Simulation summary

With DFT (r2SCAN), we obtain for the Y-Pt-Ga compound YPt₂Ga₃ (space group P6/mmm, hexagonal) a volume of 18 Å3/atom.

With an optimally tuned hybrid (PBE-based), we obtain for caesium hexachloroplumbate(IV) (Cs₂PbCl₆) (space group Fm3̄m, cubic) a tuned SR EXX fraction of 36.8 % and a spread of the WF selected for tuning of 2.40 Å².

Calculations on the rubidium telluride RbTe₆ (space group C2/c, monoclinic) with r2SCAN+rVV10 yield an E_f of -0.3 eV atom⁻¹.

With r2SCAN+rVV10, we obtain for indium monoiodide (InI) (space group Pm3̄m, cubic) a volume of 36 Å3/atom. In experiments on InI (Cmcm), the volume is 37.35 Å³/atom (diffraction).